Computed values

[HSE06@PBE] Li2TaNbO6 in I4mm, no. 107, +1.5% (001) biaxial strain, out-of-plane dimension fixed: calculated energy gap = 3.84 eV
[PBE] HfZr3C2N2 in Pmm2, no. 25: calculated energy gap = 0.00 eV
[HSE06@PBE] cubic silicon nitride, +0.8% biaxial strain parallel to (001): calculated energy gap = 4.58 eV; vs lab value: unstrained Si3N4 (γ, spinel, Fd-3m): band gap 5.05 eV
[PBEsol] TiZrO4 in R-3m, no. 166, under an applied pressure of 3 GPa: calculated energy gap = 1.56 eV; vs lab value: TiZrO4 (alloy, Pbcn) at ambient pressure: band gap 3.65 eV (diffuse reflectance at room temperature)
[vdW-DF-cx] Ti3Cr3S in Cm, no. 8, +0.8% biaxial strain parallel to (010): calculated energy gap = 0.00 eV
[GW (G₀W₀@PBE)] Ga3InP4 in P3m1, no. 156: calculated energy gap = 1.66 eV
[HSE06] Mg2TiSnO6 in R3, no. 146: calculated energy gap = 4.81 eV
[PBEsol] AlB2-type niobium diboride, +2.4% biaxial strain parallel to (0001): calculated energy gap = 0.00 eV; vs lab value: unstrained NbB2 (P6/mmm): band gap 0 eV (a metal, no gap)
[LDA] alpha-gallium phosphate in P3_121, no. 152, +3.6% biaxial strain parallel to (0001): calculated energy gap = 4.57 eV; vs lab value: unstrained GaPO4 (P3121): band gap 7.1 eV
[r2SCAN] Y3Sc4GaN8 in Pmmm, no. 47: calculated energy gap = 0.56 eV
[LDA+U] TiVO4 in Pc, no. 7, +1% axial strain in the [001] direction: calculated energy gap = 0.90 eV
[vdW-DF-C09] ZrTiS3Se in P3m1, no. 156: calculated energy gap = 0.00 eV